monoclinic NiPdSi2 (P21, No. 4) was studied in GGA-PBEsol, where its volume equals 12.6 Å³ per atom.
BaSnTi2O6 (Amm2) was studied in GW (G₀W₀@PBE), where its calculated smallest direct gap equals 2.978 eV.
Within GGA-PBE, rhombohedral LaLuO3 (R-3c, No. 167) is found to have a volume of 15.1 Å³ per atom.
MoWN2 (P-6m2) (P-6m2 order with 6% unlike pairs) was studied in PW91 (remark: doubtful: it includes the strain energy of another functional's geometry), where its energy relative to the P-6m2 order with 12% unlike pairs equals 2.078 meV/atom.
Zn2SnSiO6 (R3) was studied in MACE-MPA-0 (machine-learned potential), where its formation energy equals -1.91 eV per atom.
Within r²SCAN, HfSe2 (P21/c) (+2% biaxial strain in the (100) plane) (remark: without LO-TO splitting) is found to have a highest zone-center phonon frequency of 237 cm⁻¹.
rhombohedral HgSe2Zn (R3m, No. 160) (+1% equibiaxial strain in (0001)) was studied in GGA-PBEsol, where its lattice constant a equals 4.191 Å, its lattice constant c equals 20.38 Å, its density equals 6.815 g/cm³, its mean distance to the nearest neighbour equals 2.503 Å, its shortest distance from Zn to its first shell of neighbours equals 2.432 Å and its longest distance from Zn to its first shell of neighbours equals 2.515 Å.
monoclinic Hf3S4Se2 (Cm, No. 8) (-0.5% equibiaxial strain in (010)) was studied in PBE+D3(BJ), where its lattice constant a equals 13.28 Å, its lattice constant b equals 3.644 Å, its lattice constant c equals 8.571 Å, its density equals 6.808 g/cm³, its mean distance to the nearest neighbour equals 2.555 Å and its shortest distance from S to its first shell of neighbours equals 2.517 Å.
Within GGA-PBE, tetragonal GeSi2V5 (I4/mcm, No. 140) is found to have a formation energy of -0.49 eV per atom.
orthorhombic NbP2Ta (Imm2, No. 44) was studied in GGA-PBEsol, where its shear modulus (Hill average) equals 119.6 GPa and its Young's modulus (Hill average) equals 301.9 GPa.
Within PET-OMAD-S (machine-learned potential), orthorhombic GeSi3W2 (Aem2, No. 39) is found to have a volume of 13.8 Å³ per atom.
Within GGA-PBEsol, an ultrathin sheet of CdMg5O6 is found to have a calculated smallest direct gap of 2.647 eV.
antifluorite Ir2P was studied in GGA-PBE, where its density equals 15.80 g/cm³, its mean distance to the nearest neighbour equals 2.420 Å, its lattice constant a equals 5.590 Å and its mean distance from the Ir site to its 4 nearest neighbours equals 2.420 Å. In experiments on it, the density is 16.163 g/cm³ (x-ray) and a = 5.535 Å (antifluorite).
zinc blende AlP (F-43m, No. 216) (-4.5% [110] uniaxial strain, lateral dimensions fixed) was studied in r2SCAN+D3(BJ), where its energy relative to the unstrained cell equals 23.38 meV/atom and its uniaxial stress, positive in tension equals -8.432 GPa.
Within GGA-PBE, NiAuZn2Ge2 (R3m) (on the lattice of PtAuZn2Ge2) is found to have a calculated band gap of 0.00 eV.
Within GGA-PBE, Pt2Cu3Al3 (P-6m2) is found to have a density of states within about 0.2 eV of the Fermi level of 0.449 states/eV per atom.
geikielite (MgO3Ti) (R-3, No. 148) (at p = 3 GPa) was studied in PET-OMAD-S+D3(BJ) (machine-learned potential), where its volume equals 9.8 Å³ per atom. Measurements on MgO3Ti (R-3) at ambient pressure find a volume of 10.26 Å³/atom (diffraction).
tetragonal As2Ga3P (I-4m2, No. 119) was studied in PBE+D3(BJ), where its formation energy equals -0.32 eV per atom.
Within GFN1-xTB (tight binding), CuAu-ordered AsGa2P (remark: without LO-TO splitting) is found to have a highest zone-center phonon frequency of 297 cm⁻¹.
trigonal AlAsGa2P2 (P3m1, No. 156) was studied in GGA-PBE, where its volume equals 22.0 Å³ per atom.
monoclinic Au7InO4 (C2/m, No. 12) was studied in LDA+U, where its calculated smallest direct gap equals 0.593 eV.
hexagonal InN (P63/mmc, No. 194) was studied in PBE0 (remark: doubtful: it includes the strain energy of another functional's geometry), where its energy relative to the wurtzite structure equals 398.9 meV/atom.
hexagonal GaLuO3 (P63/mmc, No. 194) ((0001)-plane biaxial strain: +1%, cell clamped out of plane) was studied in PET-OMAD-S (machine-learned potential), where its lowest optical phonon at the zone centre (negative if imaginary) equals 65.53 cm⁻¹.
monoclinic C2N2Nb3W (Pm, No. 6) was studied in GGA-PBE (remark: doubtful: it includes the strain energy of another functional's geometry), where its formation energy equals -0.65 eV per atom.